With HSE06 hybrid DFT, we obtain for BaInAs [P4/nmm] a calculated band-gap energy of 0.0 eV.
When KHoMo2O8 (Pbcn) is measured, the volume is 15.24 Å³/atom (273 K, diffraction). With r2SCAN meta-GGA, we obtain for KHoMo2O8 [Pbcn] a V/N of 15 Å^3/atom.
With r2SCAN+U, we obtain for AgCuFeO4 [C2/m] a V/N of 12 Å^3/atom.
With r2SCAN meta-GGA, we obtain for MnFe3As4 [Pm] an elastic stiffness C11 of 174 GPa, an elastic stiffness C12 of 38.0 GPa, an elastic stiffness C13 of 52.6 GPa, an elastic stiffness C22 of 133 GPa, an elastic stiffness C23 of 27.2 GPa and an elastic stiffness C33 of 147 GPa.
With r2SCAN+SOC, we obtain for Ti3VGa2 [Cmmm] a V orbital moment for magnetization along the a axis of -0.018 μB and an orbital magnetic moment of vanadium with spins along the b axis of -0.019 μB.
Calculations on ZrAsSe [P4/nmm] with r2SCAN meta-GGA yield an optical reflectivity R at 450 nm of 44 %, an optical reflectivity R at 550 nm of 40 %, an optical reflectivity R at 633 nm of 41 % and an optical reflectivity R at 650 nm of 41 %.
Calculations on Mg4GaSn2 [I4/mmm] with r2SCAN meta-GGA yield a Bader volume averaged over Mg sites of 8.2 Å3, a Bader volume averaged over Ga sites of 36.7 Å3 and a Bader volume averaged over Sn sites of 47.5 Å3.
Calculations on ScIr2Ga4 [R-3m] with r2SCAN meta-GGA yield an optical reflectivity R at 450 nm of 49 %, an optical reflectivity R at 550 nm of 43 %, an optical reflectivity R at 633 nm of 45 % and an optical reflectivity R at 650 nm of 46 %.
With r2SCAN meta-GGA, we obtain for La2Ag5Zn5 [Pmmm] a first-neighbor distance r(Zn–Zn) of 2.63 Å, a nearest-neighbour Ag–Zn distance of 2.68 Å and a nearest-neighbour La–Zn distance of 3.20 Å.
With r2SCAN meta-GGA, we obtain for Cu6SnWS8 [F-43m] an elastic stiffness C11 of 86.4 GPa, an elastic stiffness C12 of 52.1 GPa and an elastic stiffness C44 of 32.7 GPa.
Calculations on Cd2B2O5 [P-1] with r2SCAN meta-GGA yield an elastic stiffness C24 of -4.2 GPa, an elastic stiffness C25 of 6.7 GPa, an elastic stiffness C26 of -34.6 GPa, an elastic stiffness C34 of 7.5 GPa, an elastic stiffness C35 of 18.1 GPa and an elastic stiffness C36 of -5.1 GPa.
Calculations on TiRh4Zn3 [I4/mmm] with r2SCAN meta-GGA yield a DOS at EF of 0.45 per eV per atom.
Calculations on Pd4BiAs [C2/c] with r2SCAN meta-GGA yield a volume-normalised absorption cross-section of a small spherical particle in water over 400–700 nm of 17 μm²/μm³ and a volume-normalised absorption cross-section of a small spherical particle in water over 700–1350 nm of 5.7 μm²/μm³.
Calculations on BaIr4Si4 [I4/m] with r2SCAN meta-GGA yield a Bader volume averaged over Ba sites of 25.1 Å3, a Bader volume averaged over Ir sites of 23.9 Å3 and a Bader volume averaged over Si sites of 9.5 Å3.
With r2SCAN+U+rVV10, we obtain for K2TlCrBr6 [P21/c] a valence-band hole effective mass at an angle of 10° to the reciprocal axis c* of 2.4 m₀, an effective mass of holes at 10° to the a-axis of 3.2 m₀ and a hole mass along the b-axis of 3.6 m₀.
Calculations on the 121Sb Mössbauer parameters of K2BaCaSb2 [Pmc21] with r2SCAN+rVV10 yield an average isomer shift relative to InSb of 1.30 mm/s.
Calculations on Ba4Y2Cu6NiO15 [Cm] with r2SCAN+U yield a 3d orbital population per Ni atom (occupied states) of 8.1, a centre of gravity of the occupied Ni 3d states with respect to the Fermi energy of -3.61 eV, a 2p orbital population per O atom (occupied states) of 5.2 and a centre of gravity of the occupied O 2p states with respect to the Fermi energy of -2.55 eV.
With r2SCAN meta-GGA, we obtain for MgZrCo2 [P4/mmm] a plasma frequency ωp of 3.70 eV, a Fermi velocity vF (rms) of 5.28 ×10⁵ m/s, a ρ·λ of 19.3 ×10⁻¹⁶ Ω m², a lowest free-carrier plasma energy of 2.70 eV, a largest principal plasma frequency of 4.11 eV and a resistivity–mean free path product along the best axis of 15.6 ×10⁻¹⁶ Ω m².
With r2SCAN meta-GGA, we obtain for Sc3Rh3GeAs2 [P-62m] a Bader volume averaged over Sc sites of 10.6 Å3, a Bader volume averaged over Rh sites of 19.2 Å3, a Bader volume averaged over Ge sites of 15.0 Å3 and a Bader volume averaged over As sites of 21.2 Å3.
Calculations on KAgPu2S4 [Cmcm] with r2SCAN meta-GGA yield an absolute value of the spin moment μS at the Pu site (SOC included) of 4.57 μB.
With r2SCAN meta-GGA, we obtain for Eu2GeRuO8 [P1] a m*h (7° off [1−10]) of 2.9 m₀, a mh at 13° to [001] of 7.2 m₀ and a m*h (15° off [111]) of 28 m₀.
Calculations on the 193Ir Mössbauer parameters of Zr2Co2Ir2ZnAl [P-4m2] with r2SCAN meta-GGA yield an iridium isomer shift referenced to metallic iridium of 1.05 mm/s.
With r2SCAN meta-GGA, we obtain for NiCuAu [Cmcm] a L* (CIELAB colour) of 83, a CIELAB a* of -1, a CIELAB yellow-blue coordinate b* of 3 and a CIELAB chroma C* of 3.
With r2SCAN+rVV10, we obtain for Ca3Pd2Sb4 [C2/m] an energy width ΔE of the hyperbolic window of 0.00 eV and an average imaginary part of the interband relative permittivity (800–2500 nm) of 20.
Calculations on Sb5O6(PO4) [P212121] with r2SCAN meta-GGA yield a 2p orbital population per O atom (occupied states) of 5.0 and a mean energy of the filled oxygen 2p states measured from the valence band edge of -3.15 eV.
With r2SCAN+U shifted to the HSE06 gap, we obtain for K2CeMnO4 [P2/m] an E_onset (direct absorption, α = 1/μm) of 3.01 eV, a calculated offset of the absorption onset above the band gap of 0.08 eV, an E_onset (direct absorption, α = 10/μm) of 3.32 eV, a linear absorption coefficient (direct transitions, 589 nm) of 0.00 per μm and an ideal solar conversion efficiency of a 0.5 micron thick PV cell without phonon-assisted absorption of 4.4 %.
With HSE06 hybrid DFT, we obtain for CaMgNi2Ge2 [P-3m1] a calculated band-gap energy of 0.0 eV.
Calculations on Sr2IrO5 [Pnma] with r2SCAN meta-GGA yield a total magnetic moment per atom of 0.0 μ_B/atom.
Calculations on NiMn2Te4 [Fd-3m] with r2SCAN meta-GGA yield a heat of formation of -0.4 eV atom⁻¹.
With r2SCAN+SOC, we obtain for KGaPH [P3m1] a spin splitting ΔEVB of 0.00 meV and an energy separation of the spin-split conduction bands of 0.00 meV.
Calculations on NaGaOS [Pmc21] with r2SCAN meta-GGA yield an average electron effective mass of 0.31 m₀.
With r2SCAN+rVV10, we obtain for C13H4O2S5 [P-1] an electron mass in a direction 6° away from the perpendicular to the b–c plane of 2.4 m₀, an electron effective mass along a direction 13° from [001] of 7.0 m₀ and a conduction-band effective mass at 23° to the b direction of 12 m₀.